Computed values

ScLuO$_3$ in P3m1 by HSE06 → calculated E$_{gap}$ 5.4 eV
Ga$_2$PAs in P3m1, (0001) biaxial strain, ε$_∥$ = +4.5%, ε$_⊥$ = 0 by PET-MAD-S 1.6 (machine-learned potential) → energy relative to the unstrained structure 43.40 meV per atom, mean in-plane stress (negative in compression) 6.556 GPa
Ge$_5$Si$_7$ in P3m1, -1% biaxial strain parallel to (10$\bar{1}$0) by HSE06 → calculated E$_{gap}$ 0.6 eV
PbCaNb$_2$O$_6$ in P4/mmm by SevenNet-0 (machine-learned potential) → frequency of the lowest Γ-point optical mode (negative values denote imaginary frequencies) -56.43 1/cm
ordered MgIn0.5Ga0.5AlO4 in Pm by PBE → cell volume per atom 11 Å³ per atom
La2YAl3O9 in P4/mmm, +0.75% biaxial strain in the (001) plane by r2SCAN (remark: doubtful) → hole effective mass (harmonic mean over directions) 0.941 mₑ
Mn$_3$Ir in P6$_3$/mmc, uniaxial [1$\bar{1}$00] strain of -1.5% by PBE+SOC → DOS within ~0.2 eV of E$_F$ 1.096 states/eV per atom
LiNaClBr in R3m, -1.5% biaxial strain parallel to (0001) by PBE0@PBE → calculated E$_{gap}$ 6.4 eV
GaAlNSb in P3m1 by LDA (remark: doubtful) → Fermi-surface average of v$_F$ 7.880 10⁵ m/s
cadmium metastannate in R32, -1.5% biaxial strain parallel to (0001) by PBEsol (remark: doubtful) → hole effective mass (harmonic mean over directions) 1.440 mₑ
Cu$_3$Ag$_3$Sn$_2$ in P4mm by PBE → calculated E$_{gap}$ 0.0 eV
In$_2$ScAl$_2$N$_5$ in R3m, with the lattice vectors of In$_2$GaAl$_2$N$_5$ by PBE → mean nearest-neighbor separation 1.967 angstrom, mean bond length between the Sc site and its 4 nearest neighbours 2.056 angstrom
NaLiNb$_2$O$_6$ in R3, +1.2% biaxial strain parallel to (0001) by mBJ → electron effective mass m* 1.76 mₑ
half-Heusler NiZnSb by PET-OMat-S (machine-learned potential) → cell volume per atom 18 Å³ per atom
Sc$_4$AlN$_5$ in I4/m by PBEsol → calculated lowest direct band-gap energy E$_{dir}$ 1.066 eV
Ag2TaNbO6 in C2/c by MACE-MPA-0 (machine-learned potential) (remark: without LO-TO splitting) → maximum zone-center phonon frequency (no LO-TO splitting) 691 1/cm
BaSrF$_4$ in P4/mmm by PBEsol → frequency of the lowest Γ-point optical mode (negative values denote imaginary frequencies) 106.8 1/cm, one-third of the trace of the high-frequency dielectric tensor 2.345, zero-frequency electronic refractive index (directional average) 1.532, birefringence n$_∥$ − n$_⊥$ relative to the optic axis 0.003
Ru$_4$CSi$_3$ in R3 by PBE (remark: doubtful: the gap is so narrow that the bands may be crossed or inverted) → calculated lowest direct band-gap energy E$_{dir}$ 0.107 eV
Zr2N2S in P-3m1, -1.2% biaxial strain in the (11-20) plane by PET-OMat-S+D3(BJ) (machine-learned potential) → cell volume per atom 14 Å³ per atom [experimental value: unstrained Zr2N2S (P-3m1): volume 14.43 Å³/atom (diffraction)]
antimony trisulfide, sheet, in-plane strain: +1%, biaxial by PBEsol → mean nearest-neighbor separation 2.704 angstrom, geometric thickness (center to center of the outermost atoms) 6.394 angstrom, shortest center-to-vertex distance in the Sb coordination polyhedron 2.662 angstrom, first-shell Sb bond distance (max.) 2.871 angstrom
HfNbCN in P4/mmm by MACE-MPA-0 (machine-learned potential) (remark: without LO-TO splitting) → maximum zone-center phonon frequency (no LO-TO splitting) 494 1/cm
PtNi$_3$GeSi$_3$ in Pm, uniaxial [100] strain of +2% by PBEsol → first-shell Ni bond distance (max.) 2.823 angstrom, average transverse strain -0.784 %
HfTiSi2O8 in Pmmm, -4.5% biaxial strain in the (010) plane by GLLB-SC → electron effective mass m* 0.84 mₑ
TiMoN2 in P-3m1 by PET-OMAD-S (machine-learned potential) (remark: without LO-TO splitting) → maximum zone-center phonon frequency (no LO-TO splitting) 582 1/cm
cristobalite-type aluminum phosphate in I$\bar{4}$ by MACE-MPA-0 (machine-learned potential) → G$_{VRH}$ 23.60 GPa, modulus of elasticity (Hill average) 52.68 GPa, single-crystal elastic constant C11 74.70 GPa, single-crystal elastic constant C12 -27.53 GPa, single-crystal elastic constant C13 14.14 GPa, single-crystal elastic constant C33 62.34 GPa [experimental value: AlPO4 (berlinite, P3121): shear modulus 33 GPa (single crystal, 298 K, isotropic average)]
Bi$_2$FeAlO$_6$ in P4/mmm by r2SCAN (remark: doubtful) → magnetization M 0.2 μB/atom
MnP-type nickel monosilicide in Pnma, +3% biaxial strain parallel to (001) by PET-OMat-S (machine-learned potential) → cell volume per atom 12 Å³ per atom [experimental value: unstrained NiSi (Pnma): volume 12.10 Å³/atom (diffraction)]
AgCuCr$_2$Se$_4$ in Cm, +2% biaxial strain parallel to (001) by PBE → magnetization M 0.8 μB/atom
Ti$_4$V$_2$CN in P$\bar{3}$m1 by PET-OMat-S (machine-learned potential) → single-crystal elastic constant C44 26.88 GPa, Poisson's ratio from the Hill-averaged bulk and shear moduli 0.351, longitudinal wave speed c$_L$ in a polycrystal 6.505 km s⁻¹, speed of sound (shear waves, polycrystal) 3.115 km s⁻¹, elastic-constant Debye temperature T$_D$ 441.9 K
NbAl5 in P6322 by WC → ΔE$_f$ -0.2 eV/atom
Li$_2$FeP$_2$S$_6$ in P312, +0.5% biaxial strain parallel to (0001) by PBEsol → unit-cell parameter a 5.973 angstrom, c-axis length 6.462 angstrom, crystallographic density D$_x$ 2.695 g/cm3, mean nearest-neighbor separation 2.191 angstrom, shortest center-to-vertex distance in the Li coordination polyhedron 2.599 angstrom, first-shell Li bond distance (max.) 2.654 angstrom
Ge$_2$Sb$_2$S$_5$ in Cm, uniaxial [001] strain of +1.6% by r2SCAN (remark: doubtful: the cells may differ in a second way, such as a distortion that only some of them made, so their differences needn't come from the stated change) → energy relative to the unstrained structure -0.119 meV per atom, σ$_{uniaxial}$ (tensile > 0) -0.723 GPa